Calculated properties

r²SCAN+D3(BJ) gives NaBiS2 (sodium bismuth sulfide) (R-3m, #166) (+0.8% (0001) biaxial strain) an average electron effective mass of 0.27 m₀.
PBEsol gives Zr2Ti2VN5 (R-3m) (-1.6% biaxial strain in the (0001) plane) a volume of 9.9 Å3/atom.
PBE predicts that KLaTe2 (R-3m, #166) has a ΔH_f of -1.50 eV/atom.
WC predicts that Mg3O2Se (P-3m1, #164) has an elastic constant C44 of 71.04 GPa, a Poisson's ratio (Voigt–Reuss–Hill average) of 0.298, an isotropic aggregate V_P of 6.660 km s⁻¹, a transverse elastic wave velocity in the polycrystal of 3.572 km s⁻¹ and an elastic-constant Debye temperature T_D of 504.7 K.
MACE-MPA-0 (machine-learned potential) predicts that a sheet of ScSbSe2Te (ε_biax = +1% in plane) has a frequency of the lowest Γ-point optical mode (negative values denote imaginary frequencies) of 52.67 cm^-1.
r²SCAN+rVV10 gives ordered TaMoSe0.5Te3.5 (Pm, #6) (+2.25% (001) biaxial strain) a distance from tellurium to the furthest atom in its first coordination sphere of 2.897 Å and a strain perpendicular to the (001) plane of -2.150 %.
PBEsol predicts that IrPdSi2 (Pmn2_1, #31) (-3% (001) biaxial strain) has a volume of 13.8 Å3/atom.
PBEsol gives Ti3Nb2Cu5 (P3m1, #156) an electronic DOS in a window of about ±0.2 eV centered on the Fermi energy of 0.962 states/eV per atom.
PBEsol gives AlAs (Fm-3m) (on the lattice of AlP) a K_0 of 151 GPa. Experimentally, unstrained AlAs (zincblende, F-43m) has a bulk modulus of 77 GPa.
PBE predicts that ZrTi2Cr2N5 (R3m, #160) (uniaxially strained by +3% along [0001]) has a volume of 9.9 Å3/atom.
PBEsol gives cubic BTO (-1.5% (001) biaxial strain) a theoretical direct band gap of 1.873 eV. Experimentally, unstrained BaTiO3 (Pm-3m) has a band gap of 3.41 eV (thermal gap from high-temperature equilibrium conductivity (above 600 C), conductivity minimum vs PO2).
rSCAN gives AlSbO4 (aluminum antimonate) (P3_221, #154) a volume of 15.3 Å3/atom.
PBE predicts that Mg3P2 (P-3m1) has a hole effective mass m_h* harmonically averaged over directions of 0.306 m₀.
PBE predicts that Zr3Mn2Si3 (Amm2, #38) has a ΔH_f of -0.40 eV/atom.
LDA predicts that ordered MoS0.5Se0.5Te (P3m1, #156) (+2% biaxial strain in (0001), no Poisson relaxation) has a strain energy per atom of 10.71 meV per atom and a mean biaxial stress (tension positive) of 4.076 GPa.
GFN1-xTB (tight binding) gives HfTi3O8 (Cm) (+2% biaxial strain in the (100) plane, other dimensions held) (remark: doubtful) a hole effective mass m_h* harmonically averaged over directions of 5.281 m₀.
r2SCAN gives B1 lithium chloride (at 1.5 GPa) a volume of 15.9 Å3/atom. In experiments on LiCl (Fm-3m) at ambient pressure, the volume is 17.00 Å³/atom (diffraction).
PET-MAD-S 1.6 (machine-learned potential) gives orthorhombic cesium lead chloride (Pnma, #62) a volume of 33.8 Å3/atom. In experiments on CsPbCl3 (Pm-3m), the volume is 35.22 Å³/atom (diffraction).
revPBE gives Ti2CuAl (Pmmm, #47) (remark: doubtful: it includes the strain energy of another functional's geometry) a ΔH_f of -0.23 eV/atom.
r2SCAN predicts that Ba2ZrTiO6 (Pmm2) (+0.75% uniaxial strain along [001]) has a volume of 14.1 Å3/atom.
PET-OMat-S (machine-learned potential) gives Nb2MoVO8 (Cmm2, #35) (remark: not the ground state; doubtful: it relaxed to a cell whose proportions differ from the given one's by over 8%) a volume of 12.1 Å3/atom.
AM05 gives c-sodium thioantimonate a hole effective mass m_h* harmonically averaged over directions of 0.996 m₀.
r2SCAN predicts that ScLuO3 (R3, #146) has a calculated density of 7.010 g cm⁻³, a mean nearest-neighbour distance of 2.099 Å, a unit-cell edge length a of 5.497 Å and a length of lattice vector c of 29.10 Å.
PBE gives Y2Co2O3S3 (P-4m2, #115) a theoretical band gap of 0.00 eV.
LDA gives ordered Hg0.5Zn0.5S (P3m1, #156) a frequency of the lowest Γ-point optical mode (negative values denote imaginary frequencies) of 33.93 cm^-1.
PBEsol predicts that ordered Cd0.5Zn0.5Te (P-4m2, #115) (uniaxially strained by -1.5% along [100], zero transverse strain) has a mean nearest-neighbour distance of 2.669 Å, a minimum first-shell coordination distance d_min of Cd of 2.781 Å and a distance from cadmium to the furthest atom in its first coordination sphere of 2.784 Å.
PBE predicts that ordered Sn0.25Si0.25Ge0.5 (R3m, #160) (+3% biaxial strain in (0001), no Poisson relaxation) has a mean nearest-neighbour distance of 2.534 Å, a minimum first-shell coordination distance d_min of Si of 2.442 Å and a distance from silicon to the furthest atom in its first coordination sphere of 2.588 Å.
r2SCAN predicts that 2H-silicon carbide (+1% (0001) biaxial strain) has a strain energy per atom of 3.591 meV per atom and a mean biaxial stress (tension positive) of 6.026 GPa.
PBEsol gives ordered W0.75Mo0.25O3 (I4mm, #107) (at 12 GPa) a unit-cell edge length a of 7.409 Å, a length of lattice vector c of 7.660 Å, a calculated density of 6.630 g cm⁻³, a mean nearest-neighbour distance of 1.810 Å, a minimum first-shell coordination distance d_min of Mo of 1.730 Å and a distance from molybdenum to the furthest atom in its first coordination sphere of 1.864 Å.
PBEsol predicts that MnBi (manganese bismuth) (P6_3/mmc, #194) (at 3 GPa) has a net magnetic moment μ of 1.62 μ_B/atom. As measured, MnBi (P63/mmc) at ambient pressure has a saturation moment per atom of 1.98 μB (0 K).
PBEsol predicts that ordered Sn1.5Ge1.5N4 (Pm, #6) (-2% (001) biaxial strain) has a unit-cell edge length a of 8.103 Å, a lattice parameter b of 3.177 Å, a length of lattice vector c of 8.512 Å, a calculated density of 5.872 g cm⁻³, a mean nearest-neighbour distance of 1.888 Å and a minimum first-shell coordination distance d_min of Ge of 1.821 Å.
Stillinger-Weber (force field) predicts that Zn2HgS2Te (P3m1, #156) has an elastic constant C44 of 21.42 GPa, a Poisson's ratio (Voigt–Reuss–Hill average) of 0.376, an isotropic aggregate V_P of 4.565 km s⁻¹, a transverse elastic wave velocity in the polycrystal of 2.035 km s⁻¹ and an elastic-constant Debye temperature T_D of 237.1 K.